Calculated properties

Cs2AgSbI6 in P4/mmm, -1.5% uniaxial strain along [110]
functional: PBE+D3
strain energy: 0.767 meV per atom
stress along the uniaxial loading direction (positive for tension): -0.378 GPa

CrMoCN in P-6m2
functional: PBEsol
cell parameter a: 2.767 angstrom
lattice parameter c: 10.84 angstrom
mass per unit volume: 8.040 g cm⁻³
average nearest-neighbor distance: 2.057 angstrom
shortest C–neighbor distance in the first coordination shell: 2.030 angstrom
maximum first-shell C–neighbour separation r_max: 2.158 angstrom

barium aluminum tin oxide (BaAl2SnO6) in R32, No. 155
functional: r²SCAN
heat of formation: -2.6 eV atom⁻¹

calcium hafnium sulfide (CaHfS3) in P3m1, No. 156, in the unit cell of SrHfS3
functional: r²SCAN
calculated bandgap energy: 1.4 eV

LiGaC in P63/mmc
functional: HSE06
calculated bandgap energy: 1.7 eV

Cu in Fm-3m, No. 225
functional: PBEsol
density of states N(E) averaged over approximately EF ± 0.2 eV: 0.296 states/eV per atom
avg. Fermi velocity vF: 10.99 10⁵ m/s
VRH shear modulus G: 58.80 GPa
Hill-averaged Young's modulus: 157.7 GPa
second-order elastic constant C11: 205.5 GPa
second-order elastic constant C12: 145.5 GPa
experiment: shear modulus 46 GPa (99.90% pure), Young's modulus 124 GPa (fcc), C11 168.3 GPa (single crystal, 298 K), C12 121 GPa (fcc, single crystal)

GeSiN2O in Cc, No. 9
functional: PBE
remark: doubtful: it includes the strain energy of another functional's geometry
energy relative to the ordered Cm structure: 7.190 meV per atom

cubic BaTiO3 in Pm-3m
functional: PBE
cell volume per atom: 13 Å³/atom
experiment: volume 12.89 Å³/atom (diffraction)

Ti2HfCN2 in Imm2, No. 44
functional: BLYP
density of states N(E) averaged over approximately EF ± 0.4 eV: 0.357 states/eV per atom

Ti3PtS8 in R-3m
functional: HSE06
calculated bandgap energy: 0.8 eV

Ga3PAs2 in P3m1, No. 156, in the unit cell of In3PAs2
functional: PBE
remark: doubtful: the k-mesh, or the interpolation on it, may be too coarse
speed of sound (shear waves, polycrystal): 2.613 km/s
Debye temperature ΘD from the average sound velocity: 276.0 K

zinc cadmium sulfide (ZnCd3S4) in Cm, No. 8, ordered, space group P1, 46% unlike pairs
functional: MACE-MPA-0 (machine-learned potential)
cell volume per atom: 25 Å³/atom